Within r2SCAN meta-GGA, AgAl [Cmmm] is found to have a cell volume per atom of 16.7 Å3/atom. Measurements on AgAl (R-3m) find a volume of 17.18 Å³/atom (diffraction).
Within DFT (PBEsol), orthorhombic BeGeCTe [I212121, No. 24] (+3% (010) biaxial strain) is found to have a cell volume per atom of 17.0 Å3/atom.
trigonal Mg2ZnO3 [P-3m1, No. 164] (ε_[0001] = -0.8%, uniaxial) was studied in DFT (PBEsol), where its cell volume per atom equals 9.4 Å3/atom.
Within DFT (PBEsol), tetragonal Li5HfNAs2 [P4/mmm, No. 123] is found to have a cell volume per atom of 14.6 Å3/atom.
rhombohedral CrFeO3 [R-3, No. 148] was studied in MACE-MPA-0 (machine-learned potential), where its cell volume per atom equals 10.6 Å3/atom.
Within DFT (PBE), rhombohedral GaAlAsSb [R3m, No. 160] (-2% (10-10) biaxial strain) is found to have a cell volume per atom of 26.2 Å3/atom.
monoclinic ordered Sb2S1.5Te1.5 [C2/m, No. 12] (ε_[001] = +1.2%, uniaxial) was studied in DFT-LDA, where its cell volume per atom equals 28.0 Å3/atom.
orthorhombic CoPdGe2 [Pmn21, No. 31] (ε_[100] = +1.5%, uniaxial) was studied in DFT (PBEsol), where its cell volume per atom equals 14.3 Å3/atom.
CoPtSi2 [P4/mmm] was studied in PET-OMat-S (machine-learned potential) (remark: doubtful: it relaxed to a cell whose proportions differ from the given one's by over 8%), where its cell volume per atom equals 12.7 Å3/atom.
orthorhombic ordered Sn0.25Si0.25Ge0.5 [Pmm2, No. 25] (2 GPa) was studied in PET-MAD-S 1.6 (machine-learned potential), where its cell volume per atom equals 24.3 Å3/atom.
YScN2 [P4/mmm] (-1% uniaxial strain along [110]) was studied in SevenNet-0 (machine-learned potential), where its cell volume per atom equals 13.2 Å3/atom.
cubic ordered Sn0.125Si0.875 [P-43m, No. 215] (+1% (001) biaxial strain) was studied in MS2, where its cell volume per atom equals 21.9 Å3/atom.
tetragonal Al4PSbAs2 [I-4, No. 82] (+0.8% (110) biaxial strain) was studied in DFT (PBEsol), where its cell volume per atom equals 24.0 Å3/atom.
Within DFT (PBEsol), hexagonal lithium metaaluminate [P63/mmc, No. 194] is found to have a cell volume per atom of 9.8 Å3/atom. Measurements on LiAlO2 (P41212) find a volume of 10.52 Å³/atom (diffraction).
Within DFT-LDA, tetragonal LaIrSi3 [I4mm, No. 107] (-2% (001) biaxial strain) is found to have a cell volume per atom of 17.2 Å3/atom. Experiment gives unstrained LaIrSi3 (I4mm) a volume of 17.99 Å³/atom (diffraction).
Within PET-OMat-S (machine-learned potential), hexagonal NbMoN2 [P-6, No. 174] is found to have a cell volume per atom of 11.3 Å3/atom.